Computed values

Formula & Symmetry & System & Functional & Remark & Result & observed \\
\hline
perovskite potassium nickel trifluoride & - & +3% biaxial strain in the (001) plane & SevenNet-l3i5 (machine-learned potential) & - & highest zone-center phonon frequency of the computed cell 469.7 cm⁻¹; strain-induced change in total energy 10.72 meV/atom; average in-plane stress (tensile positive) 4.023 GPa & - \\
rhombohedral antimony & No. 166 & - & DFT (PBEsol) & - & highest zone-center phonon frequency of the computed cell 139.7 cm⁻¹ & - \\
iron (Fe) & No. 139 & +2.4% biaxial strain in the (001) plane, other dimensions held & EAM (force field) & - & highest zone-center phonon frequency of the computed cell 235.5 cm⁻¹ & - \\
manganese monosulfide (MnS) & No. 166 & -1.5% biaxial strain in the (0001) plane & DFT (PBE) & - & highest zone-center phonon frequency of the computed cell 287.9 cm⁻¹; largest local magnetic moment (spin contribution) 4.120 μ_B; strain-induced change in total energy 3.533 meV/atom; average in-plane stress (tensile positive) -2.140 GPa & unstrained MnS (Fm-3m): ordered moment = 4.54 μB (powder, for Mn, 4.2 K, neutron diffraction) \\
simple cubic silicon & - & - & PET-OMat-S (machine-learned potential) & - & highest zone-center phonon frequency of the computed cell 198.4 cm⁻¹ & - \\
BaSrZrSnO$_6$ & No. 131 & - & SevenNet-0+D3(BJ) (machine-learned potential) & - & highest zone-center phonon frequency of the computed cell 779.2 cm⁻¹; relative energy E$_{rel}$ (reference: F$\bar{4}$3m ordering) -2.606 meV/atom & - \\
PbHg$_2$ZnTe$_4$ & No. 38 & - & MACE-MPA-0 (machine-learned potential) & - & highest zone-center phonon frequency of the computed cell 146.7 cm⁻¹; relative energy E$_{rel}$ (reference: Pmm2 ordering) 17.19 meV/atom & - \\
rock salt magnesia & - & - & PBE+U & - & highest zone-center phonon frequency of the computed cell 541.5 cm⁻¹ & - \\
AuCuO & No. 67 & - & MACE-MPA-0 (machine-learned potential) & doubtful: it relaxed to a cell whose proportions differ from the given one's by over 8% & highest zone-center phonon frequency of the computed cell 545.2 cm⁻¹ & - \\
Sn & Pm-3m & - & MACE-MPA-0 (machine-learned potential) & - & highest zone-center phonon frequency of the computed cell 102.3 cm⁻¹ & - \\
gallium trifluoride (GaF$_3$) & No. 167 & on the lattice of AlF3 & DFT (LDA) & - & highest zone-center phonon frequency of the computed cell 651.0 cm⁻¹ & - \\
MgZnAs$_2$O$_7$ & No. 12 & C2 order with 67% unlike pairs & SevenNet-0+D3(BJ) (machine-learned potential) & - & highest zone-center phonon frequency of the computed cell 900.1 cm⁻¹ & - \\
Sr2ZrSnO6 & P4/mbm & - & MACE-MPA-0 (machine-learned potential) & - & highest zone-center phonon frequency of the computed cell 755.9 cm⁻¹; relative energy E$_{rel}$ (reference: I4/m ordering) 13.97 meV/atom & - \\
manganese(II) telluride (MnTe) & No. 166 & - & DFT (PBE) & - & highest zone-center phonon frequency of the computed cell 154.4 cm⁻¹; largest local magnetic moment (spin contribution) 4.096 μ_B & MnTe (hexagonal NiAs type, P63/mmc): ordered moment = 4.8 μB (for Mn, neutron diffraction) \\
Pb3S2Te & Cmcm & - & PET-OMat-S (machine-learned potential) & - & highest zone-center phonon frequency of the computed cell 181.2 cm⁻¹; relative energy E$_{rel}$ (reference: I4/mmm ordering) -1.966 meV/atom & - \\
lead monoxide (PbO) & No. 129 & on the lattice of SnO & rev-vdW-DF2 & - & highest zone-center phonon frequency of the computed cell 473.1 cm⁻¹ & - \\
tungsten triselenide (WSe$_3$) & No. 12 & - & PET-OMAD-S (machine-learned potential) & - & highest zone-center phonon frequency of the computed cell 295.0 cm⁻¹ & - \\
BaSnS3 & Imma & - & MACE-MPA-0 (machine-learned potential) & - & highest zone-center phonon frequency of the computed cell 285.0 cm⁻¹ & - \\
BaSrZrTiO$_6$ & No. 129 & - & MACE-MPA-0 (machine-learned potential) & - & highest zone-center phonon frequency of the computed cell 779.0 cm⁻¹; relative energy E$_{rel}$ (reference: F$\bar{4}$3m ordering) -4.253 meV/atom & - \\
SiWO$_5$ & No. 38 & - & PET-OMat-S (machine-learned potential) & - & highest zone-center phonon frequency of the computed cell 931.0 cm⁻¹ & - \\
Sr2MgWO6 & P4/mcc & - & PET-MAD-S 1.6 (machine-learned potential) & - & highest zone-center phonon frequency of the computed cell 865.2 cm⁻¹; relative energy E$_{rel}$ (reference: I4/m ordering) 107.8 meV/atom & - \\
HTaO3 & R-3c & - & MACE-MPA-0 (machine-learned potential) & - & highest zone-center phonon frequency of the computed cell 1271 cm⁻¹ & - \\
Ag$_2$GaAlS$_4$ & No. 40 & - & DFT (PBEsol) & - & highest zone-center phonon frequency of the computed cell 443.5 cm⁻¹; relative energy E$_{rel}$ (reference: I$\bar{4}$ ordering) 87.41 meV/atom & - \\
Sn$_3$GeSe$_4$ & No. 74 & - & MACE-MPA-0 (machine-learned potential) & - & highest zone-center phonon frequency of the computed cell 183.9 cm⁻¹ & - \\
CaSrO2 & P4/mmm & - & DFT (LDA) & - & highest zone-center phonon frequency of the computed cell 400.5 cm⁻¹ & - \\
SrPbHf$_2$O$_6$ & No. 132 & - & MACE-MPA-0 (machine-learned potential) & - & highest zone-center phonon frequency of the computed cell 775.3 cm⁻¹; relative energy E$_{rel}$ (reference: I$\bar{4}$2m ordering) 6.271 meV/atom & - \\
L10 platinum manganese & - & +2% biaxial strain in the (001) plane & PET-OMat-S (machine-learned potential) & doubtful: it relaxed to a cell whose proportions differ from the given one's by over 8% & highest zone-center phonon frequency of the computed cell 219.7 cm⁻¹; strain-induced change in total energy 4.190 meV/atom; average in-plane stress (tensile positive) 2.039 GPa & - \\
WTeO$_6$ & No. 103 & - & PET-OMAD-S (machine-learned potential) & - & highest zone-center phonon frequency of the computed cell 1007 cm⁻¹ & - \\
MnSe & R-3m & +2% biaxial strain in the (11-20) plane, other dimensions held & SevenNet-0 (machine-learned potential) & - & highest zone-center phonon frequency of the computed cell 189.1 cm⁻¹; strain-induced change in total energy 7.833 meV/atom; average in-plane stress (tensile positive) 2.995 GPa & - \\
LaBiAl$_2$O$_6$ & No. 132 & - & SevenNet-l3i5+D3(BJ) (machine-learned potential) & - & highest zone-center phonon frequency of the computed cell 747.1 cm⁻¹; relative energy E$_{rel}$ (reference: I$\bar{4}$2m ordering) 2.521 meV/atom & - \\
yttrium niobate (YNbO$_4$) & No. 125 & - & DFT (r2SCAN) & - & highest zone-center phonon frequency of the computed cell 849.8 cm⁻¹ & - \\
TiSiAs$_2$O & No. 8 & - & SevenNet-0 (machine-learned potential) & doubtful: it relaxed to a cell whose proportions differ from the given one's by over 8% & highest zone-center phonon frequency of the computed cell 737.8 cm⁻¹ & - \\